DFT results

crystal; space group; system; experimental value; method; remark; atomic volume [Å³ per atom]
CrSb2; Pnn2; -; CrSb2 (Pnnm): volume 22.59 Å³/atom (diffraction); GGA-PBEsol; -; 22
rhombohedral perovskite GaLaO3; -; -; volume 11.91 Å³/atom (diffraction); GGA-PBEsol; -; 12
Li3AgSc8Ni4; I4/mmm; -; -; r²SCAN; -; 18
HfLiRhSn; F-43m; -; -; HSE; -; 16
AlAsIn2P2; Cm; -; -; r²SCAN; -; 25
BaRh2Sn; Pmmn; -; -; GGA-PBEsol; -; 24
Ru2Si4Ti3V; Amm2; uniaxially strained by +1.5% along [010]; -; GGA-PBEsol; -; 14
Mg3O8Si2Sn; C2/m; -; -; r²SCAN; -; 12
In3Sc3Se8Sn; R-3m; -; -; BEEF-vdW; -; 28
CaNiO2; P4/mmm; at 8 GPa; -; r²SCAN; -; 11
Mn3Sn; Fm-3m; -; Mn3Sn (P63/mmc): volume 15.77 Å³/atom (diffraction); r2SCAN+rVV10; not the ground state; 16
Al5Fe4Ir; P4/mmm; under biaxial strain of +0.8% in the (001) plane; -; PET-OMat-S (machine-learned potential); -; 12